Computed values

trigonal KMgSbCl₆ [P312, trigonal], Ge-on-Sb substitution, Ge doping level: 25% by r2SCAN+rVV10 → net spin moment of the cell 1 μB, largest spin moment on one atom 0.292 μB
AgInS2 [Pmn21] by r2SCAN → volume 25 Å³ per atom [lab value: AgInS2 (R-3m): volume = 19.76 Å³/atom (diffraction)]
monoclinic LiH₃S₂ [C2/m, monoclinic] by rev-vdW-DF2 → volume 16 Å³ per atom
(010)-oriented monoclinic ordered CuTe₀.₅Se₁.₅ surface [Cc, monoclinic], 17.1-Å-thick slab by PET-OMat-S (machine-learned potential) → surface energy 0.1 J/m²